First-principles data

compound	symmetry	system	theory	remark	result	measured
In$_2$Cu$_2$Co	P3m1	under 8 GPa pressure	MVS	doubtful	net magnetic moment μ 0.25 μB per atom	-
ScAcF$_6$	R$\bar{3}$m	under 8 GPa pressure	optB86b-vdW	-	theoretical energy gap 6.51 eV	-
KFrF$_2$	R$\bar{3}$m	-	DFT (r2SCAN)	-	static dielectric constant κ 7.9	-
LuNbS4	I41/a	-	PET-OMAD-S (machine-learned potential)	-	ΔH$_f$ -1.12 eV atom⁻¹	-
K2FeGeTe4	I-42m	+1% uniaxial strain along [001]	SevenNet-l3i5+D3(BJ) (machine-learned potential)	-	volume 30.8 Å³ per atom	-
AcKSeTe	R3m	-	BEEF-vdW	-	electron effective mass m* 0.58 mₑ	-
Pt$_2$FeMg	P4/mmm	-	DFT (PBEsol)	doubtful: it relaxed to a cell whose proportions differ from the given one's by over 8%	net magnetic moment μ 0.86 μB per atom	-
CuPd$_2$Sc$_3$	P4/mmm	-	DFT (PBEsol)	doubtful: the average over energy may be far from the value at the Fermi level itself, and can even change the other way	N(E) within ~0.2 eV of E$_F$ 0.750 states/eV per atom	-
CuIr$_2$Hf$_3$	P4/mmm	-	hybrid DFT (HSE06)	-	N(E) within ~0.2 eV of E$_F$ 0.522 states/eV per atom	-
AlIn$_2$Y$_2$N$_5$	R$\bar{3}$m	-	HISS	-	theoretical energy gap 3.05 eV	-
WNb$_4$C$_2$N$_3$	P$\bar{6}$m2	-	r2SCAN+SOC	-	N(E) within ~0.2 eV of E$_F$ 0.347 states/eV per atom	-
Ir$_4$S$_3$OCl$_4$	P3m1	-	evGW0@r2SCAN	-	theoretical minimum direct energy gap 2.409 eV	-
ScLaLiNaTe$_4$	P2/m	-	DFT (PBEsol)	doubtful	⟨ε$_∞$⟩ 9.156; zero-frequency electronic refractive index (directional average) 3.026	-
thortveitite (Sc2Si2O7)	C2/m	at 3 GPa	PET-MAD-S 1.6+D3(BJ) (machine-learned potential)	-	volume 11.2 Å³ per atom	Sc2Si2O7 (C2/m) at ambient pressure: volume 11.47 Å³/atom (diffraction)
SrCu2GeS2Se2	C2	-	hybrid DFT (HSE06)	-	theoretical minimum direct energy gap 1.989 eV; directionally averaged hole effective mass (harmonic mean) 0.866 mₑ	-
SnCa$_4$As$_7$	Cm	-	SevenNet-l3i5 (machine-learned potential)	-	ΔH$_f$ -0.70 eV atom⁻¹	-
MoP2	Cmc21	+1% biaxial strain in the (100) plane	hybrid DFT (HSE06)	-	volume 14.6 Å³ per atom	-
Hg2SiS4	I-42m	-	DFT (r2SCAN)	-	softest optical mode frequency at q = 0 (negative if unstable) 26.74 cm-1; ⟨ε$_∞$⟩ 6.416; zero-frequency electronic refractive index (directional average) 2.533	-
r-boron nitride	-	biaxially strained by +2% in the (0001) plane	rev-vdW-DF2	-	theoretical energy gap 3.97 eV	unstrained BN (3-layer polytype, R3m): optical gap 5.95 eV (8 K, micro-photoluminescence)
β-cristobalite-type germanium(IV) oxide	I$\bar{4}$2d	biaxially strained by +2% in the (001) plane	DFT (PBEsol)	-	volume 16.4 Å³ per atom	unstrained GeO2 (P42/mnm): volume 9.26 Å³/atom (diffraction)
Cu$_2$PtNiSr$_4$P$_4$	Imm2	-	DFT (r2SCAN)	-	ΔH$_f$ -1.04 eV atom⁻¹	-
ordered PbSi$_{0.5}$Ge$_{1.5}$	Imm2	-	DFT (PBEsol)	-	volume 27.8 Å³ per atom	-
ordered CdS$_{0.75}$Se$_{0.25}$	Cm	-	hybrid DFT (HSE06)	-	theoretical minimum direct energy gap 1.831 eV	-
boron monoselenide	R$\bar{3}$m	-	DFT (LDA)	doubtful: it includes the strain energy of another functional's geometry	ΔH$_f$ -0.15 eV atom⁻¹	-
barium diazide	Fddd	-	EV93	-	electron effective mass m* 0.94 mₑ	-
cadmium carbodiimide	R$\bar{3}$m	uniaxial [1$\bar{1}$00] strain of +1.5%	PET-OMat-S (machine-learned potential)	-	volume 13.8 Å³ per atom	unstrained CdCN2 (R-3m): volume 13.10 Å³/atom (diffraction)
Be$_4$Se$_3$O	P$\bar{4}$3m	-	DFT (PBEsol)	-	volume 13.9 Å³ per atom	-
BiCa$_2$ScO$_6$	R3	+1.12% [0001]/[11$\bar{2}$0] shear strain	WC	-	theoretical minimum direct energy gap 2.473 eV	-
barium molybdate(VI)	Cmcm	-	DFT (r2SCAN)	-	volume 19.1 Å³ per atom	BaMoO4 (I41/a): volume 16.67 Å³/atom (298 K, diffraction)
Zn$_3$MgGe$_4$As$_8$	P1	-	DFT (r2SCAN)	-	softest optical mode frequency at q = 0 (negative if unstable) 56.03 cm-1	-
ScSrBaSbO$_6$	F$\bar{4}$3m	-	DFT (LDA)	-	⟨ε$_∞$⟩ 4.374; zero-frequency electronic refractive index (directional average) 2.091; birefringence n$_∥$ − n$_⊥$ relative to the optic axis 0.000	-
Hg$_2$CuAs$_2$O$_8$	P$\bar{1}$	-	hybrid DFT (HSE06)	doubtful: two programs disagree under PBEsol	average distance from each atom to its closest neighbor 1.757 Å; unit cell dimension c 7.964 Å; mean bond length at the Hg site for 5-fold coordination 2.534 Å	-